Calculated properties

We ran MACE-MPA-0 (machine-learned potential) on spinel CdIn2O4 (Fd-3m) and found that its bulk modulus B is 125 GPa.
We ran r2SCAN on Y3Ru2Zn(101) surface (P4/mmm, #123) (12.9 Å thick) and found that its surface energy σ is 1.7 J/m².
We ran HSE06 on a neutral Se-on-S antisite in Zn4SSe2Te (I-4) (32-atom cell, from the pure elements) (remark: doubtful: it includes the strain energy of another functional's geometry) and found that its defect formation enthalpy ΔHf is 0.1 eV.
We ran r2SCAN on a Pt substitutional on Pd (Pt_Pd) in LaPdP (P6_3/mmc, #194) (site fraction 1/8) (remark: doubtful) and found that its near-Fermi-level density of states (DOS, window half-width ≈ 0.4 eV) is 0.304 states/eV per atom.
We ran PBEsol on a S substitutional on Se (S_Se) (site 1 of 3) in Cr7Se8 (C2/m, #12) (site fraction 1/16) and found that its length of lattice vector a is 11.59 Å, its lattice parameter b is 7.304 Å, its unit-cell parameter c is 8.298 Å, its mean distance between the dopant and its 6 nearest neighbours is 2.466 Å and its relative change in volume per atom is -2.120 %.
We ran r2SCAN+SOC on the (100) surface of Ta3Mo (I4/mmm) (11.5 Å film) and found that its workfunction is 4.8 eV.
We ran HISS+SOC on Ba2CdTeO6(110) surface (Fm-3m, #225) (8.8 Å thick) and found that its computed energy gap is 3.3 eV. Measurements on bulk Ba2CdTeO6 (I4/m) find a band gap of 3.3 eV (powder, diffuse reflectance).
When RbKZn2P2(11-20) surface (P-3m1, #164) (6.1 Å thick) is calculated with r2SCAN+rVV10, the surface energy σ is 0.7 J/m².
When YSiO (R-3m, #166) is calculated with MACE-MPA-0 (machine-learned potential), the atomic volume is 17 Å^3/atom.
We ran PBEsol on Fe2Co5Ge(100) surface (Pbam, #55) (4.9 Å thick) and found that its total magnetic moment per atom is 1.5 μB per atom.
We ran r2SCAN on a neutral Ta vacancy in Ti3TaRu4 (P4/mmm) (32-atom cell, from the pure elements) and found that its defect formation enthalpy ΔHf is 2.0 eV.
We ran HSE06+D3(BJ) on TaMoS4 (R3m) and found that its near-Fermi-level density of states (DOS, window half-width ≈ 0.4 eV) is 0.278 states/eV per atom.
We ran r2SCAN on a neutral vacant Al site (Va_Al) in Hf2Cr3Al (R-3m, #166) (24 atoms per supercell) and found that its near-Fermi-level density of states (DOS, window half-width ≈ 0.4 eV) is 1.153 states/eV per atom.
We ran HSE06 on a La substitutional on Sr (La_Sr) in SrYZn2Ga2 (C2/m, #12) (site fraction 1/4) and found that its near-Fermi-level density of states (DOS, window half-width ≈ 0.4 eV) is 0.338 states/eV per atom.
When FeZn2Al3Ga3 (P-62m, #189) is calculated with r2SCAN, the near-Fermi-level density of states (DOS, window half-width ≈ 0.4 eV) is 0.426 states/eV per atom.
When a (100) film of Pt4Ni5 (about 8 Å thick ({110} on the underlying cubic axes)) is calculated with optPBE-vdW, the total magnetic moment per atom is 0.5 μB per atom.
We ran PET-OMat-S (machine-learned potential) on TiV3Ru8Ni4 (I4/mmm, #139) and found that its atomic volume is 13 Å^3/atom.
When the (10-10) surface of Sc2C (P-3m1) (14.2 Å film) is calculated with HSE06 (remark: doubtful: it includes the strain energy of another functional's geometry), the surface energy σ is 1.6 J/m².
We ran LDA on YRuP (P-62m) and found that its near-Fermi-level density of states (DOS, window half-width ≈ 0.4 eV) is 0.357 states/eV per atom.
When Pb substituting for Ge in half-Heusler TiPtGe (F-43m) (1 in 8) is calculated with optB86b-vdW (remark: doubtful: it includes the strain energy of another functional's geometry), the substitution energy is 1.5 eV.
We ran r2SCAN on Ca2AgZn5 (P21/m) and found that its near-Fermi-level density of states (DOS, window half-width ≈ 0.4 eV) is 0.444 states/eV per atom.
When CsCuSe(100) surface (Cmcm, #63) (5.4 Å thick) is calculated with r2SCAN, the computed energy gap is 1.5 eV.
When V3PtN(100) surface (C2/m, #12) (17.6 Å thick) is calculated with r2SCAN+SOC, the near-Fermi-level density of states (DOS, window half-width ≈ 0.2 eV) is 0.810 states/eV per atom.
When the (110) surface of GdCrO4 (I41/amd) (10.1 Å film) is calculated with PBEsol, the average nearest-neighbour interatomic distance is 1.788 Å, the slab thickness between the outermost nuclei is 9.540 Å and the shortest interatomic distance is 1.656 Å.